According to GGA-PBE, C49 TiSi₂ (001) (film thickness 12.5 Å) has a mean density of states in a window of roughly ±0.2 eV centred on EF of 0.292 states/eV per atom.
Measurements on TaS2 (P63/mmc) find a work function of 5.6 eV. At the r²SCAN level, a sheet of 6R-TaS2 (R3m) (1 layer) shows an E_vac − EF of 5.12 eV.
Measurements on Cs2O (R-3m) find a volume of 33.10 Å³/atom (diffraction). According to GGA-PBE, anti-CdCl2-type Cs₂O (#166) (remark: doubtful: it relaxed to a cell whose proportions differ from the given one's by over 8%) has an average volume per atom of 40.2 Å3/atom.
According to GGA-PBEsol, wurtzite SnC (101̄0) (H-terminated 12.3 Å slab) has an electron affinity χ of 2.80 eV.
At the PBE+D3(BJ) level, a neutral Ti monovacancy (V_Ti) in ordered Ti₀.₅Zr₀.₅S₂ (#156) (supercell of 24 atoms) (remark: doubtful: the moment doesn't fit the electron count, so bands are partly filled on this k-mesh) shows a calculated HOMO-LUMO energy gap ΔEHL of 0.000 eV.
According to LDA, Fe₂B (101) (#140) (film thickness 7.9 Å) has a mean density of states in a window of roughly ±0.2 eV centred on EF of 1.007 states/eV per atom, a spin polarization near the Fermi level of -8.55 % and a largest atomic spin magnetic moment of 2.255 Bohr magnetons.
At the HSE06 level, a substitutional vanadium impurity at the Ti site (site 1 of 2) in BaSr₂Ti₃O₉ (#164) (substitution level 1/9) shows a calculated HOMO-LUMO energy gap ΔEHL of 2.088 eV, a total magnetic moment per cell of 1 Bohr magnetons and a largest atomic spin magnetic moment of 0.782 Bohr magnetons.
At the r²SCAN level, a substitutional Al impurity at the Zn site (Al_Zn) (next to 3 S and 1 Se) in ordered ZnS₀.₅Se₀.₅ (#160) (substitution level 1/14) shows an a-axis length of 3.943 angstrom, a lattice constant c of 19.17 angstrom, a mean dopant–neighbour distance over the 4 closest atoms of 2.346 angstrom and a volume change per atom of 1.873 %.
At the GGA-PBEsol level, a substitutional Ti impurity at the Hf site (Ti_Hf) (next to 4 C and 2 N) in Hf₄C₃N (#221) (substitution level 1/16) shows a mean density of states in a window of roughly ±0.4 eV centred on EF of 0.202 states/eV per atom.
When bulk HfSiO4 (amorphous) is measured, the band gap is 6.0 eV. According to GGA-PBE, HfSiO₄ (110) (#216) (film thickness 11.6 Å) has a calculated Eg of 0.84 eV.
At the GGA-PBEsol level, TiAl (100) (#129) (film thickness 9.8 Å) shows an E_vac − EF of 3.55 eV.
According to PET-MAD-S 1.6 (machine-learned potential), a neutral S monovacancy (V_S) (site 5 of 5) in ordered NbWS₂.₅Se₁.₅ (#156) (36-atom supercell, referenced to the pure elements) (remark: doubtful: it includes the strain energy of another functional's geometry) has an energy of formation of 3.85 eV.
At the PBE+D3(BJ) level, a 2D form of ZrTe₂ (#164) (2 ML) shows a cleavage energy Ecl of 0.61 J/m2.
At the MACE-MPA-0 (machine-learned potential) level, a neutral Ge self-interstitial (Geᵢ) in ordered GeS₀.₅Se₀.₅ (#8) (36-atom supercell, referenced to the pure elements) shows an energy of formation of 1.30 eV.
At the GGA-PBEsol level, Ag₂CuAl (#8) shows an average volume per atom of 14.9 Å3/atom.
At the GGA-PBEsol level, neutral H in an interstitial position (Hᵢ) in diamond cubic Si (#227) (32-atom supercell, referenced to the pure elements) shows an energy of formation of 1.40 eV.
At the GGA-PBE level, ordered Ga₀.₂₅Al₀.₇₅P₀.₂₅As₀.₇₅ (#160) shows an average volume per atom of 22.9 Å3/atom.
At the GGA-PBE level, orthorhombic MnCoSi (100) (#62) (film thickness 11.4 Å) shows an E_vac − EF of 4.08 eV.
In the lab, Te (hexagonal, P3121) shows a work function of 4.95 eV. At the GGA-PBE level, t-Te (101̄1) (film thickness 5.3 Å) shows an E_vac − EF of 4.54 eV.
According to GGA-PBE, V₂RuCoSi₂ (100) (#31) (film thickness 5.5 Å) has a mean density of states in a window of roughly ±0.2 eV centred on EF of 1.145 states/eV per atom.
At the r²SCAN level, a substitutional Sn impurity at the Ge site (Sn_Ge) in B20 CoGe (#198) (substitution level 1/16) (remark: doubtful: it includes the strain energy of another functional's geometry) shows a substitution energy of 0.93 eV.
According to GGA-PBE, InSn (110) (#123) (film thickness 9.4 Å) has a surface energy of 0.42 J/m2.
According to vdW-DF2, Ge₂Si (100) (#119) (H-terminated 8.0 Å slab) has a calculated Eg of 1.24 eV.
At the PET-OMat-S (machine-learned potential) level, neutral N in an interstitial position (Nᵢ) in MnSe (#12) (36-atom supercell at +2% equibiaxial strain parallel to (112̄0), Se-rich growth conditions) shows an energy of formation of 1.35 eV.